Calculated properties

sodium trititanate in #11 / revTPSS / lattice constant a 8.602 Å / lattice constant b 3.816 Å / unit-cell parameter c 9.142 Å / lattice parameter β 101.65 degrees
Eu1 Ge1 S4 Zn1 in #70 / vdW-DF-cx / lattice constant a 12.097 Å / lattice constant b 20.055 Å / unit-cell parameter c 20.086 Å; vs measured: a = 12.234, b = 20.398, c = 20.682 Å (296 K, diffraction, on the paper's own axes)
B1 strontium selenide / PBE / lattice constant a 6.302 Å; vs measured: a = 6.24 Å (NaCl type)
D03 Fe₃Ga / LAK / lattice constant a 5.942 Å; vs measured: a = 5.812 Å
AlB2-type magnesium diboride in #191 / r2SCAN-L / lattice constant a 3.063 Å / unit-cell parameter c 3.485 Å; vs measured: a = 3.083, c = 3.521 Å (AlB2 type)
Ti3SiC2 in P63/mmc / rVV10 / lattice constant a 3.090 Å / unit-cell parameter c 17.755 Å; vs measured: a = 3.07, c = 17.67 Å
TiCl4 in P21/c / r2SCAN+D4 / lattice constant a 9.686 Å / lattice constant b 6.482 Å / unit-cell parameter c 9.706 Å / lattice parameter β 102.05 degrees
Bi1 Cl1 O2 Pb1 in #63 / r2SCAN+D4 / lattice constant a 5.631 Å / lattice constant b 12.384 Å / unit-cell parameter c 5.577 Å; vs measured: a = 5.627, b = 12.425, c = 5.575 Å (diffraction, on the paper's own axes)
CaAl4O7 in C2/c / RPBE / lattice constant a 13.095 Å / lattice constant b 9.038 Å / unit-cell parameter c 5.543 Å / lattice parameter β 106.00 degrees; vs measured: a = 12.886, b = 8.883, c = 5.442 Å (295 K, powder X-ray diffraction, on the paper's own axes)
A-type praseodymium(III) oxide / rev-vdW-DF2 / lattice constant a 3.887 Å / unit-cell parameter c 6.061 Å; vs measured: a = 3.85, c = 6 Å (A-type (hexagonal La2O3 type))
half-Heusler LuPtBi in #216 / OFR2 / lattice constant a 6.581 Å; vs measured: a = 6.586 Å (295 K, powder X-ray diffraction refinement)
HoFeO3 in Pnma / B3LYP / lattice constant a 5.618 Å / lattice constant b 7.671 Å / unit-cell parameter c 5.296 Å; vs measured: a = 5.591, b = 7.602, c = 5.278 Å (orthorhombic perovskite, 300 K, Pnma setting, powder X-ray diffraction, on the paper's own axes)
IrSn2 in Fm-3m / r2SCAN / lattice constant a 6.367 Å; vs measured: a = 6.34 Å (fluorite, 298 K)
RbSb in P212121 / vdW-DF2 / lattice constant a 7.446 Å / lattice constant b 7.582 Å / unit-cell parameter c 13.156 Å; vs measured: a = 7.315, b = 7.197, c = 12.815 Å (on the paper's own axes)
LiGaO2 in Pna21 / RPBE / lattice constant a 5.520 Å / lattice constant b 6.526 Å / unit-cell parameter c 5.154 Å; vs measured: a = 5.406, b = 6.38, c = 5.013 Å (beta, orthorhombic, Pna2_1 setting, X-ray powder diffraction, on the paper's own axes)
K1 P3 Si2 in #15 / optB88-vdW / lattice constant a 10.211 Å / lattice constant b 10.211 Å / unit-cell parameter c 21.047 Å / lattice parameter β 96.97 degrees
orthorhombic perovskite thulium orthoferrite / HSEsol / lattice constant a 5.505 Å / lattice constant b 7.488 Å / unit-cell parameter c 5.158 Å; vs measured: a = 5.576, b = 7.584, c = 5.251 Å (diffraction, on the paper's own axes)
L10 iron platinum / revTPSS / lattice constant a 2.692 Å / unit-cell parameter c 3.718 Å; vs measured: a = 2.724, c = 3.72 Å (diffraction)
boron subphosphide in #166 / HSE06 / lattice constant a 5.966 Å / unit-cell parameter c 11.794 Å; vs measured: a = 5.984, c = 11.85 Å (rhombohedral, hexagonal axes)
A15 V₃Sn in #223 / HSE06 / lattice constant a 5.090 Å; vs measured: a = 4.96 Å (X-ray diffraction)
LiNbO3-type lithium tantalate / HSE06 / lattice constant a 5.135 Å / unit-cell parameter c 13.773 Å; vs measured: a = 5.154, c = 13.781 Å (single crystal, 298 K, congruent composition)
AlB2-type TiB2 in P6/mmm / HSEsol / lattice constant a 3.003 Å / unit-cell parameter c 3.176 Å; vs measured: a = 3.03, c = 3.23 Å (AlB2 type)
spherocobaltite (cobalt carbonate) / HSEsol / lattice constant a 4.618 Å / unit-cell parameter c 14.702 Å; vs measured: a = 4.658, c = 14.958 Å (calcite type (cobalticalcite), 299 K, X-ray diffraction)
In3 Pd2 in #164 / r2SCAN / lattice constant a 4.562 Å / unit-cell parameter c 5.536 Å; vs measured: a = 4.52, c = 5.49 Å (D5_13)